First-principles data

We ran DFT (PBE) on fcc Co and found that its elastic stiffness c12 is 171.2 GPa, its elastic stiffness c44 is 143.3 GPa, its largest local spin magnetic moment μ$_{spin}$ is 1.626 Bohr magnetons, its polycrystalline Poisson's ratio ν (Hill average) is 0.295, its longitudinal sound velocity v$_l$ (polycrystalline) is 6.166 km s⁻¹ and its transverse wave speed c$_T$ in a polycrystalline solid is 3.325 km s⁻¹. In experiments on it, the C12 is 160 GPa (298 K), the C44 is 92 GPa (298 K) and the Poisson's ratio is 0.337 (β (fcc), 298 K). In experiments on Co (P63/mmc), the longitudinal speed of sound is 5.88 km/s (293 K) and the transverse speed of sound is 3.04 km/s. In experiments on Co (cubic close-packed (fcc), nanocrystalline, Fm-3m), the ordered moment is 1.8 μB (film, 21.6 nm, for Co, 300 K, SQUID magnetometry).
We ran AM05 on fcc Ni and found that its elastic stiffness c12 is 187.6 GPa, its elastic stiffness c44 is 159.7 GPa, its largest local spin magnetic moment μ$_{spin}$ is 0.680 Bohr magnetons, its polycrystalline Poisson's ratio ν (Hill average) is 0.289, its longitudinal sound velocity v$_l$ (polycrystalline) is 6.411 km s⁻¹ and its transverse wave speed c$_T$ in a polycrystalline solid is 3.492 km s⁻¹. In experiments on Ni (Fm-3m), the C12 is 153 GPa (fcc, 300 K), the C44 is 122 GPa (fcc, single crystal), the ordered moment is 0.6 μB (for Ni, reduced to saturation at 0 K), the Poisson's ratio is 0.31 (fcc, 298 K), the longitudinal speed of sound is 5.63 km/s (293 K, isotropic solid) and the transverse speed of sound is 2960 m/s (from measured elastic properties).